At the r2SCAN level, MgLiCuSnSTe$_{3}$ [P1, triclinic] shows a volume per atom of 28.4 A^3/atom.
According to HSE06+D3(BJ), TiWS3Se [P3m1] has a volume per atom of 17.9 A^3/atom.
At the TM level, MgLa2GeO6 [R-3] shows a volume per atom of 11.7 A^3/atom.
At the PBEsol level, Ba$_{3}$In$_{2}$O$_{6}$ [I4/mmm, tetragonal] shows a volume per atom of 17.1 A^3/atom. Measurements on it find a volume of 17.29 Å³/atom (diffraction).
At the PBEsol level, In$_{3}$Ga$_{3}$Sb$_{2}$As$_{4}$ [P3m1, trigonal] shows a volume per atom of 27.5 A^3/atom.
According to PET-OMAD-S (machine-learned potential), AgSe [I4/m] (-1.2% uniaxial strain along [001]) has a volume per atom of 23.5 A^3/atom.
At the rVV10 level, C$_{9}$H$_{7}$As$_{3}$ [P$\bar{1}$, triclinic] (pressure: 1 GPa) shows a volume per atom of 12.5 A^3/atom.
According to PBEsol, Cr$_{3}$Co [Pm$\bar{3}$n, cubic] has a volume per atom of 11.0 A^3/atom.
According to PET-OMAD-S (machine-learned potential), ordered Cs$_{0.5}$Na$_{0.5}$Br [P4/nmm, tetragonal] (-0.75% isotropic strain within the (001) plane) has a volume per atom of 37.1 A^3/atom.
According to HSE06, Sc$_{4}$SnAsTe$_{2}$ [P2/m, monoclinic] has a volume per atom of 24.1 A^3/atom.
At the MACE-MPA-0 (machine-learned potential) level, bcc vanadium (-1% isotropic strain within the (111) plane) shows a volume per atom of 13.2 A^3/atom. When unstrained V (Im-3m) is measured, the volume is 13.88 Å³/atom (diffraction).
At the EAM (force field) level, WPd$_{7}$ [I4/mmm, tetragonal] (pressure: 6 GPa) shows a volume per atom of 14.8 A^3/atom.